DFT results

indium monobromide (Cmcm, orthorhombic), -4.5% (010) biaxial strain; HSEsol; calculated bandgap 0.6 eV [measured: InBr (Cmcm): band gap = 2.13 eV (an indirect exciton gap, at 2 K, by wavelength-modulated absorption, on a single crystal)]